{"compound": "Rh3PtNi2Al6", "space_group": "P4mm", "system": "-1.5% biaxial strain in the (001) plane", "method": "PET-OMat-S (machine-learned potential)", "volume [Å3/atom]": 13}
{"compound": "ordered Zr0.75Ti0.25N", "space_group": "Pm-3m", "method": "DFT-PBEsol", "enthalpy of formation [eV/atom]": -1.9}
{"compound": "Ba1 Cu2 Se4 Sn1", "space_group": "Ama2", "method": "DFT-PBE", "volume [Å3/atom]": 28, "lab value": "volume = 26.37 Å³/atom (298 K, diffraction)"}
{"compound": "Na2LiS3", "space_group": "Amm2", "system": "+1% biaxial strain in the (001) plane", "method": "DFT-PBEsol", "volume [Å3/atom]": 20}
{"compound": "ordered Al0.5In0.5N", "space_group": "P4/mmm", "method": "DFT-HSE06", "calculated electronic band gap [eV]": 2.0, "lab value": "Al0.5In0.5N (alloy, wurtzite, P63mc): optical gap = 2.56 eV (film, sputtered on sapphire, degenerate n-type 10^20-10^21 cm-3, Burstein-Moss shifted)"}
{"compound": "Hf2 S6 Zr1", "system": "2D slab", "method": "rev-vdW-DF2", "calculated minimum direct energy gap [eV]": 1.249}
{"compound": "Ba2 Hf1 P4 Zr1", "space_group": "P4mm", "method": "DFT-PBEsol", "enthalpy of formation [eV/atom]": -1.1}
{"compound": "Bi2MoO6", "space_group": "Cmce", "system": "at 4 GPa", "method": "MACE-MPA-0 (machine-learned potential)", "volume [Å3/atom]": 14, "lab value": "Bi2MoO6 (Pca21) at ambient pressure: volume = 13.62 Å³/atom (diffraction)"}
{"compound": "α-CdSO4", "system": "(001) plane strained biaxially by +3%", "method": "PET-OMAD-S (machine-learned potential)", "elastic strain energy [meV atom⁻¹]": 8.403, "mean in-plane stress (negative in compression) [GPa]": 3.588}
{"compound": "cubic CsPbF3", "space_group": "Pm-3m", "system": "+0.75% uniaxial strain along [001]", "method": "DFT-PBEsol", "volume [Å3/atom]": 22, "lab value": "unstrained CsPbF3 (Pm-3m): volume = 21.77 Å³/atom (diffraction)"}
{"compound": "C2 Eu1 Ru2", "space_group": "Fddd", "method": "PBE+U", "maximum local spin moment [μB]": 6.710}
{"compound": "B1 Ga2 In1 N4", "space_group": "P3m1", "method": "DFT-PBE", "calculated density [g/cm^3]": 5.861, "average distance from each atom to its closest neighbor [Å]": 1.840, "unit-cell edge length a [Å]": 3.168, "length of lattice vector c [Å]": 10.47, "average nearest-neighbor distance at the 4-coordinate B site [Å]": 1.799}
{"compound": "BaPbTi2O6", "space_group": "Amm2", "method": "DFT-PBE", "effective mass of electrons [mₑ]": 0.87}
{"compound": "B4 Co1 Li6 O10", "space_group": "P-1", "method": "PBE+U", "unit-cell edge length a [Å]": 3.302, "b-axis lattice constant [Å]": 6.712, "length of lattice vector c [Å]": 9.342}
{"compound": "rock-salt CsF", "space_group": "Fm-3m", "system": "+1% biaxial strain in the (001) plane", "method": "DFT-PBE", "remark": "without LO-TO splitting", "highest Γ-point phonon frequency [cm⁻¹]": 110, "lab value": "CsF (Fm-3m): highest zone-centre phonon = 127 cm⁻¹ (film, far-infrared transmission)"}
{"compound": "Fe3NiB2", "space_group": "Fmm2", "system": "-2% uniaxial strain along [001]", "method": "MACE-MPA-0 (machine-learned potential)", "volume [Å3/atom]": 9}
{"compound": "O2 Zr1", "space_group": "P4_2/nmc", "method": "rigid-ion Morse (force field)", "remark": "doubtful", "total energy with respect to the Pca21 structure [meV atom⁻¹]": 17.92}
{"compound": "FeCoNi2", "space_group": "Pmmm", "method": "DFT-PBEsol", "remark": "doubtful", "D(E) averaged from about 0.2 eV below to about 0.2 eV above EF [states/eV per atom]": 0.864, "mean magnitude of the group velocity on the Fermi surface [10⁵ m/s]": 2.860}
{"compound": "Co1 Ni1 Pt6", "space_group": "P4mm", "method": "DFT-PBEsol", "remark": "not the ground state", "calculated density [g/cm^3]": 19.09, "average distance from each atom to its closest neighbor [Å]": 2.702, "unit-cell edge length a [Å]": 3.824, "length of lattice vector c [Å]": 7.660, "average nearest-neighbor distance at the 12-coordinate Ni site [Å]": 2.708}
{"compound": "As4 Cl3 P3", "space_group": "Pc", "method": "PBE+D3(BJ)", "remark": "without LO-TO splitting", "highest Γ-point phonon frequency [cm⁻¹]": 445}
{"compound": "Al1 O3 Sc1", "space_group": "C2/m", "method": "DFT (LDA)", "volume [Å3/atom]": 10, "lab value": "Al1 O3 Sc1 (Pnma): volume = 9.30 Å³/atom (diffraction)"}
{"compound": "ScInAl2N4", "space_group": "P3m1", "method": "DFT-PBE", "low-frequency dielectric constant": 11}
{"compound": "InAlBi2", "space_group": "P-4m2", "system": "+2.4% biaxial strain in the (001) plane", "method": "rSCAN", "volume [Å3/atom]": 36}
{"compound": "Co6 Ge6 Sc1", "space_group": "P6/mmm", "method": "DFT-PBE", "enthalpy of formation [eV/atom]": -0.4}